Simulation summary

Compound, Symmetry, Case, Functional, Remark, Maximum zone-center phonon frequency (no LO-TO splitting) [1/cm], expt.
tetradymite-type Sb2SeTe2, R-3m, +1.2% uniaxial strain along [0001], LDA, without LO-TO splitting, 182, "unstrained Sb2SeTe2 (rhombohedral tetradymite-type, R-3m): highest zone-centre phonon = 168 cm⁻¹ (300 K, polarised micro-Raman)"